First-principles data

revTPSS predicts that Ga substituting for Si in HfSiC2 (R3m) (1 in 7) has a computed largest gap near EF of 1.271 eV and a computed E_LUMO − E_HOMO of 0.000 eV.
DFT-PBE gives Nb substituting for Ta in M'-YTaO4 (P2/c) (1 in 4) a computed largest gap near EF of 3.660 eV and a computed E_LUMO − E_HOMO of 3.660 eV. Experimentally, YTaO4 (P2/c) has an optical gap of 5.1 eV (at an unstated temperature, from absorption and luminescence, on a powder).
DFT-PBEsol gives a neutral vacancy on the tellurium sublattice (site 3 of 3) in Zn6S2SeTe3 (P3m1, No. 156) (periodic cell with 36 atoms) a computed largest gap near EF of 0.240 eV and a computed E_LUMO − E_HOMO of 0.240 eV.
r2SCAN0 predicts that MgO (Fm-3m) has a computed largest gap near EF of 7.920 eV and a computed E_LUMO − E_HOMO of 7.920 eV. Experimentally, it has a band gap of 7.7 eV (approximate).
HSE06@PBE gives substitutional antimony on the arsenic site (site 6 of 6) in ordered In0.25Al0.75P0.25As0.75 (Cm, No. 8) (1 in every 18 substituted) a computed largest gap near EF of 1.590 eV and a computed E_LUMO − E_HOMO of 1.590 eV.
DFT-PBE predicts that a neutral vacancy on the selenium sublattice in spinel MnSc2Se4 (periodic cell with 28 atoms) (remark: doubtful: the moment doesn't fit the electron count, so bands are partly filled on this k-mesh) has a computed largest gap near EF of 0.533 eV and a computed E_LUMO − E_HOMO of 0.000 eV.
WC gives ordered YGa0.5In0.5N2 (R-3m, No. 166) a computed largest gap near EF of 1.580 eV and a computed E_LUMO − E_HOMO of 1.580 eV.
DFT-PBE gives Ge substituting for P in Ag5PS4Cl2 (Amm2) (1 in 4) a computed largest gap near EF of 1.345 eV and a computed E_LUMO − E_HOMO of 0.000 eV. Measurements on undoped Ag5PS4Cl2 (Amm2) find a band gap of 2.71 eV (powder, UV-vis-NIR diffuse reflectance).
PBE+D3(BJ) predicts that Al6P5N (P31m, No. 157) has a computed largest gap near EF of 1.529 eV and a computed E_LUMO − E_HOMO of 1.529 eV.
hybrid DFT (HSE06) gives ordered Mg0.5Zn0.5O (P3m1, No. 156) a computed largest gap near EF of 3.346 eV and a computed E_LUMO − E_HOMO of 3.346 eV. Experiment gives Mg0.5Zn0.5O (alloy) a band gap of 4.5 eV (film).
hybrid DFT (HSE06) predicts that neutral antisite phosphorus on the aluminum sublattice (site 3 of 6) in ordered AlP0.5As0.5 (P3m1, No. 156) (periodic cell with 48 atoms) has a computed largest gap near EF of 0.442 eV and a computed E_LUMO − E_HOMO of 0.442 eV.
AM05 gives substitutional tellurium on the arsenic site in wurtzite AlAs (P6_3mc, No. 186) (1 in every 18 substituted) a computed largest gap near EF of 1.534 eV and a computed E_LUMO − E_HOMO of 0.000 eV. In experiments on undoped AlAs (F-43m), the band gap is 2.16 eV (298 K).
HSE06@PBE predicts that neutral antisite mercury on the lead sublattice in HgPbS2 (R3m, No. 160) (periodic cell with 28 atoms) has a computed largest gap near EF of 1.572 eV and a computed E_LUMO − E_HOMO of 1.572 eV.
HSEsol gives Zn2MgO3 (P3m1, No. 156) a computed largest gap near EF of 2.917 eV and a computed E_LUMO − E_HOMO of 2.917 eV. When Zn2MgO3 (alloy, P63mc) is measured, the band gap is 3.99 eV (film, optical transmission).
r2SCAN+rVV10 predicts that Si substituting for As in marcasite-type RuAs2 (Pnnm) (1 in 16) (remark: doubtful) has a computed largest gap near EF of 0.427 eV and a computed E_LUMO − E_HOMO of 0.000 eV. In experiments on undoped RuAs2 (Pnnm), the band gap is 0.69 eV (powder, temperature-dependent resistivity).
PBE0@PBE predicts that substitutional nitrogen on the oxygen site (4-fold site) in ordered Sn0.5Si0.5O2 (Cmmm, No. 65) (1 in every 16 substituted) has a computed largest gap near EF of 3.961 eV, a computed E_LUMO − E_HOMO of 3.961 eV, a total spin magnetic moment of the cell of 1 μB and a maximum local spin moment of 0.308 μB.
HSE06@PBE gives a neutral Si-on-Ge antisite in Ge3Si3N8 (R3) (28-atom cell) a computed largest gap near EF of 4.612 eV and a computed E_LUMO − E_HOMO of 4.612 eV.
WC predicts that a neutral Li interstitial in ScGa2N3 (P3m1) (48-atom cell) (remark: doubtful: the moment doesn't fit the electron count, so bands are partly filled on this k-mesh) has a computed largest gap near EF of 2.369 eV and a computed E_LUMO − E_HOMO of 0.000 eV.
MS2 gives substitutional sulfur on the iodine site (4-fold site) in PbCsI3 (I4/mcm, No. 140) (8.33% S doping) a computed largest gap near EF of 1.328 eV and a computed E_LUMO − E_HOMO of 0.000 eV.
MS2 predicts that substitutional chlorine on the oxygen site (site 4 of 4) in ordered Ge0.75Si0.25O2 (P2/m, No. 10) (6.25% Cl doping) has a computed largest gap near EF of 1.747 eV and a computed E_LUMO − E_HOMO of 0.000 eV.
PBE0 gives ZnGeN2 (R3m) (under -0.8% of biaxial strain in the (0001) plane (on the ordered crystal's own axes)) a computed largest gap near EF of 1.257 eV and a computed E_LUMO − E_HOMO of 1.257 eV. In the lab, unstrained ZnGeN2 (Pna21) shows a band gap of 3.2 eV.
HSE06+D3(BJ)-ATM gives a neutral vacancy on the oxygen sublattice (site 3 of 4) in W2InNaO8 (P2, No. 3) (periodic cell with 24 atoms) a computed largest gap near EF of 2.414 eV and a computed E_LUMO − E_HOMO of 2.414 eV.
DFT-PBE predicts that ordered GaAs0.25P0.75 (P-43m, No. 215) has a computed largest gap near EF of 1.151 eV and a computed E_LUMO − E_HOMO of 1.151 eV. In the lab, GaAs0.25P0.75 (alloy, F-43m) shows a band gap of 2.12 eV (300 K, indirect, single-crystal epitaxial film, optical measurement).
LDA (VWN) predicts that InCu2ScO4 (P-3m1, No. 164) has a computed largest gap near EF of 0.870 eV and a computed E_LUMO − E_HOMO of 0.870 eV.
DFT (LDA) predicts that In3ScO6 (R3, No. 146) has a computed largest gap near EF of 1.829 eV and a computed E_LUMO − E_HOMO of 1.829 eV.
HSE06@PBE predicts that a neutral As-on-P antisite in InAlPAs (Cc) (32-atom cell) has a computed largest gap near EF of 2.053 eV and a computed E_LUMO − E_HOMO of 2.053 eV.
AM05 predicts that substitutional aluminum on the cadmium site (site 2 of 3) in ZnCd5Se6 (R3, No. 146) (1 in every 10 substituted) has a computed largest gap near EF of 0.632 eV and a computed E_LUMO − E_HOMO of 0.000 eV.
PBE+D3(BJ) gives ordered SnS0.5Se1.5 (P-3m1, No. 164) a computed largest gap near EF of 0.507 eV and a computed E_LUMO − E_HOMO of 0.507 eV.
PBE+D3(BJ) predicts that substitutional gallium on the tin site in 2H-SnS2 (25% Ga doping, +1.6% biaxial strain in the (0001) plane) has a computed largest gap near EF of 0.635 eV and a computed E_LUMO − E_HOMO of 0.000 eV. Experiment gives SnS2 (P-3m1) a band gap of 2.28 eV (single crystal, p-type, halogen-free vapor transport, 5% excess sulfur).
PW91 predicts that 3R-WS2 (R3m) has a computed largest gap near EF of 0.918 eV and a computed E_LUMO − E_HOMO of 0.918 eV. As measured, it has an optical gap of 2.07 eV (3R).
DFT (LDA) gives the neutral hydrogen interstitial in ordered RbBr0.5I0.5 (P4/mmm, No. 123) (periodic cell with 32 atoms) a computed largest gap near EF of 1.529 eV and a computed E_LUMO − E_HOMO of 1.529 eV.
HSE06@PBE gives In2GaAl3N6 (Cm) a computed largest gap near EF of 2.603 eV and a computed E_LUMO − E_HOMO of 2.603 eV.